Computed values

| crystal | space group | case | method | result | experiment |
|---|---|---|---|---|---|
| RhBi2 | P21/c | -1.5% biaxial strain in the (001) plane | SevenNet-0 (machine-learned potential) | mean atomic volume 25.3 Å^3/atom | unstrained RhBi2 (P21/c): volume = 24.14 Å³/atom (diffraction) |
| NaTiS₂ | No. 166 | - | PBE | N(E) within ~0.2 eV of EF 0.576 states/eV per atom; average electron speed at the Fermi level 3.290 10⁵ m/s | - |
| YSc₂Ga₂N₅ | No. 166 | - | PBEsol | harmonic mean of the directional hole effective masses 0.621 mₑ | - |
| K2MgH4 | I4/mmm | - | GW (G0W0 from PBE) | calculated Eg^dir 6.183 eV | - |
| ferroelectric orthorhombic HfO₂ | - | -1.6% uniaxial strain along [010] | PBE | strain energy Es 3.041 meV per atom; stress along the uniaxial loading direction (positive for tension) -5.094 GPa | - |
| SnSi₅C₆ | No. 8 | +2.4% biaxial strain in the (001) plane | PET-OMAD-S (machine-learned potential) | strain energy Es 14.71 meV per atom; average of the two in-plane principal stresses (tension taken as positive) 8.488 GPa | - |
| fcc Cu | - | -1% biaxial strain in the (001) plane | EAM (force field) | mean atomic volume 11.7 Å^3/atom | unstrained Cu (Fm-3m): volume = 11.81 Å³/atom (diffraction) |
| zinc-blende InN | - | - | PBE | G_VRH 51.18 GPa; Young's modulus (Voigt–Reuss–Hill average) 134.6 GPa; elastic stiffness c11 158.1 GPa; elastic stiffness c12 102.2 GPa; elastic stiffness c44 76.64 GPa; Poisson's ratio (Voigt–Reuss–Hill average) 0.314 | - |
| SrFeO₂ | No. 123 | - | r2SCAN | total magnetic moment per atom 0.87 μB/atom | - |
| CdMnO₂ | No. 166 | +2.4% biaxial strain in the (0001) plane | PBE | a 3.342 Å; lattice parameter c 15.67 Å; volumetric mass density 6.551 g/cm3; ⟨dNN⟩ 2.296 Å; distance from manganese to the closest atom in its first coordination shell 2.260 Å; maximum first-shell Mn–neighbour separation r_max 2.260 Å | - |
| SiGe₂N₄ | No. 11 | +4.5% shear strain between [001] and [010] | PET-MAD-S 1.6 (machine-learned potential) | strain energy Es 6.105 meV per atom; shear stress 3.743 GPa | - |
| zinc-blende InSb | No. 216 | -2% biaxial strain in the (111) plane | PET-OMat-S (machine-learned potential) | mean atomic volume 35.5 Å^3/atom | unstrained InSb (F-43m): volume = 33.85 Å³/atom (diffraction) |
| GaAlN₂ | No. 123 | +1.6% biaxial strain in the (001) plane | LDA | mean atomic volume 8.9 Å^3/atom | - |
| Zn₂TeSe | No. 166 | - | LDA | N(E) within ~0.2 eV of EF 0.282 states/eV per atom; average electron speed at the Fermi level 6.351 10⁵ m/s | - |
| Pd₃PtGe₂Si₂ | No. 6 | - | SevenNet-l3i5 (machine-learned potential) | formation energy -0.53 eV/atom | - |
| Al₄TeSeS₂ | No. 156 | - | LDA | electron effective mass m* 0.72 mₑ | - |